Simulation summary

GGA-PBEsol gives Ca₂PF (Pmmn) ((001) plane strained biaxially by +2%) an energy relative to the unstrained cell of 5.463 meV/atom and a mean in-plane stress, positive in tension of 2.040 GPa. r²SCAN gives Zn₅AgSi (P4/mmm) a density of states within about 0.2 eV of the Fermi level of 0.220 states/eV per atom. HSE12s gives ordered YCoSi₀.₅Ge₀.₅ (Imma) a transverse speed of sound in a polycrystal of 3.376 km/s and an elastic Debye temperature of 425.7 K. r²SCAN predicts that CaScSe₂ (P4/mmm) has an elastic Debye temperature of 371.6 K. GGA-PBEsol gives KCuO (I4/mmm) ((001) plane strained biaxially by +1.5%) a volume of 20 Å³ per atom. Measurements on unstrained KCuO (I4/mmm) find a volume of 19.82 Å³/atom (diffraction). GGA-PBEsol gives Hf2CN (Pmma) a resistivity at 300 K of 30 μΩ cm. r²SCAN predicts that ordered Cs₀.₅Rb₀.₅AsH (Cm) has a highest zone-centre vibration of the computed cell of 2035 cm⁻¹ and an energy of mixing from CsAsH and RbAsH in the C2/m structure of 5.367 meV/atom. r²SCAN gives ordered CaAs₀.₅P₃.₅ (P1) a mean electron effective mass of 0.69 electron masses. PET-MAD-S 1.6 (machine-learned potential) predicts that ordered K₀.₂₅Rb₀.₇₅HPo (Imm2) (remark: without LO-TO splitting) has a highest zone-center phonon frequency of 4314 cm⁻¹. BLYP predicts that RuCu (P4mm) has a volume of 14 Å³ per atom. DFT-LDA predicts that YCu₃Al₂ (P6/mmm) has a formation energy of -0.4 eV per atom. HSE gives Nb₂AuC (R-3m) ((10-10) plane strained biaxially by +0.5%) a density of states within about 0.2 eV of the Fermi level of 0.404 states/eV per atom, a mean Fermi velocity of 5.901 10⁵ m/s, an energy relative to the unstrained cell of 0.891 meV/atom and a mean in-plane stress, positive in tension of 1.938 GPa. r²SCAN+D3(BJ)-ATM gives CsLaS₂O₈ (P-3m1) a lowest optical phonon at the zone centre (negative if imaginary) of -54.55 cm⁻¹, a mean electronic relative permittivity of 2.357, a long-wavelength refractive index (mean over directions) of 1.535 and a birefringence (extraordinary less ordinary index) of -0.018. PET-OMat-S (machine-learned potential) gives Ba₄N₂HBr (R-3m) ((0001) plane strained biaxially by +1.5%) an energy relative to the unstrained cell of 2.638 meV/atom and a mean in-plane stress, positive in tension of 1.028 GPa. HSE predicts that Ca₂SiAl (Cmcm) has a formation energy of -0.3 eV per atom. MACE-MPA-0 (machine-learned potential) gives YOs2GeAs (I4mm) a shear modulus (Hill average) of 54.96 GPa, a Young's modulus (Hill average) of 146.2 GPa, an elastic constant C11 of 224.8 GPa, an elastic constant C12 of 74.25 GPa, an elastic constant C13 of 117.7 GPa and an elastic constant C33 of 226.4 GPa. r²SCAN gives ScGa₂N₃ (Imm2) a density of 5.072 g/cm³, a mean distance to the nearest neighbour of 1.972 Å, a lattice constant a of 3.264 Å, a lattice constant b of 9.848 Å, a lattice constant c of 4.612 Å and a mean distance from the Ga site to its 4 nearest neighbours of 1.963 Å. GGA-PBEsol predicts that ordered Sc₀.₈In₀.₂N (Immm) has a formation energy of -1.6 eV per atom. HSE predicts that NbRuCu₄ (F-43m) has a volume of 13 Å³ per atom. GGA-PBEsol predicts that Ac₄Se₃SCl₄ (P-43m) has a mean electronic relative permittivity of 5.092, a long-wavelength refractive index (mean over directions) of 2.256 and a birefringence (extraordinary less ordinary index) of 0.000. HSE gives TaPt₂ (Cmcm) (uniaxial strain ∥ [100]: +0.75%) a lowest optical phonon at the zone centre (negative if imaginary) of 48.33 cm⁻¹. optB86b-vdW predicts that NiAl₂S₄ (C2/m) has a largest spin moment on one atom of 1.195 μB. r²SCAN+SOC gives ordered Cd₀.₅Hg₀.₅S₀.₅Se₀.₅ (R3m) a volume of 27 Å³ per atom. DSH gives Cu2CdSiS2Se2 (Fmm2) a calculated smallest direct gap of 2.368 eV. MS-PBEl gives ordered In₀.₅Ga₀.₅Sb₀.₇₅As₀.₂₅ (P3m1) ((0001) plane strained biaxially by -3%) a volume of 30 Å³ per atom. r²SCAN predicts that MgBe₂Zn₂Te₅ (R3m) (remark: without LO-TO splitting) has a highest zone-center phonon frequency of 479 cm⁻¹. HSE06+D3(BJ) gives SrCdAsI (R-3m) (+2% biaxial strain in the (0001) plane, other dimensions held) a lowest optical phonon at the zone centre (negative if imaginary) of 30.45 cm⁻¹. BEEF-vdW predicts that Fe2CuPt (P4/mmm) has a density of states within about 0.4 eV of the Fermi level of 0.682 states/eV per atom, a spin polarisation near the Fermi level of -58.73 % and a largest spin moment on one atom of 2.872 μB. r²SCAN gives TiW (Fd-3m) a formation energy of 0.0 eV per atom. r²SCAN predicts that Nb₃WB₄ (Cm) has a density of states within about 0.2 eV of the Fermi level of 0.270 states/eV per atom. HSE12s predicts that 1T-VSe2 (P-3m1) (-2% uniaxial strain along [0001]) has a calculated band gap of 0.0 eV. vdW-DF2 predicts that KBeSb (P-6m2) has a hole mass (harmonic mean over directions) of 0.320 m_e, a shear modulus (Hill average) of 21.31 GPa, a Young's modulus (Hill average) of 51.57 GPa, an elastic constant C11 of 89.16 GPa and an elastic constant C12 of 20.32 GPa.